| crystal | space group | experimental value | theory | E_f [eV atom⁻¹] |
|---|---|---|---|---|
| BaPb2Br6 | P-31m | - | r²SCAN+rVV10 | -1.48 |
| Rh2PtSn | P4/mmm | - | DFT-r2SCAN | -0.33 |
| MnMoO4 | Cmcm | MnMoO4 (C2/m): formation enthalpy -1190 kJ/mol (298 K, thermochemical tables) | r²SCAN+U | -2.05 |
| FeAlO3 | R-3 | - | r²SCAN+U | -2.51 |
| Y2TiZnAs2O2 | P-4m2 | - | DFT-r2SCAN | -2.11 |
| LaAgCu2F8 | I-4 | - | r²SCAN+U | -2.55 |
| AgCu2SbSe4 | I-42m | - | DFT-r2SCAN | -0.21 |
| NaAlGeSe3 | P21/m | - | r²SCAN+rVV10 | -0.85 |
| Tl2GeSe3 | P-1 | - | r²SCAN+rVV10 | -0.43 |
| Na3Ce2YS6 | C2/m | - | DFT-r2SCAN | -2.11 |
| TiMoRe | Cmcm | - | DFT-r2SCAN | -0.37 |
| Sr2Pd4P3 | I-4m2 | - | DFT-r2SCAN | -0.97 |
| Li4FeCrO6 | P1 | - | r²SCAN+U | -2.05 |
| La4Te2SeS | P2/m | - | r²SCAN+rVV10 | -2.10 |
| Ru2Rh | Cm | - | DFT-r2SCAN | 0.01 |
| RbK2PbCl5 | Immm | - | r²SCAN+rVV10 | -1.93 |
| K2TlMoF6 | P21/c | - | r²SCAN+U | -2.76 |
| Sr2PdAlO6 | I4/m | - | DFT-r2SCAN | -2.23 |
| Sm2Co15Ga2 | R-3m | - | DFT-r2SCAN | -0.07 |
| C14H16F2N2O3 | P-1 | - | r²SCAN+rVV10 | -0.33 |
| BaMg2Sn2O7 | I4/mmm | - | DFT-r2SCAN | -2.45 |
| MnTe2 | R-3m | MnTe2 (Pa-3): formation enthalpy -30 kcal/mol, or -0.434 eV/atom (298 K) | r²SCAN+rVV10 | -0.40 |
| NaPuVCl6 | P-31c | - | r²SCAN+U | -2.07 |
| Mg3Au8 | C2/m | - | DFT-r2SCAN | -0.42 |